First-principles data

the (100) HgZnSeTe surface [Pmn21] (8.5 Å film) was studied in TM, where its ionization potential equals 5.3 eV. Within r2SCAN+SOC, the (110) Ti2TaMo3 surface [P4mm] (4.4 Å film) is found to have a work function of 4.5 eV. Pt substituting for Mo (site 1 of 2) in MoN [P31c] (1 in 24) was studied in HSE06 (remark: doubtful: a reported test of magnetic order or of stability may not show what is said of it), where its ΔE_sub equals 4.5 eV. In the lab, K2HOBr (P21/m) shows a = 6.724, b = 4.272, c = 8.442 Å (single crystal, single-crystal X-ray diffraction, on the paper's own axes). Within r²SCAN, K2HOBr [P21/m] is found to have an a of 6.695 angstrom, a cell length b of 4.248 angstrom, a c of 8.464 angstrom, a mass density of 2.542 g/cc, a mean NN distance of 2.053 angstrom and a conventional-cell β of 108.1 degrees. Yb3Pd4 [R-3] was studied in GGA-PBEsol (remark: doubtful), where its electronic DOS in a window of about ±0.4 eV centered on the Fermi energy equals 6.852 states/eV per atom. Within HSE06+D3(BJ), Ca3Cu2O4Br2 [I4/mmm] is found to have a calculated band gap E_g of 0.0 eV. Hf2Zr2TaNb3Sn4 [C2] was studied in PET-OMat-S (machine-learned potential), where its compression modulus equals 125 GPa. Within HSE06, FeRh4ZnPb2 [P4/mmm] is found to have a magnetic moment of 0.5 Bohr magnetons per atom.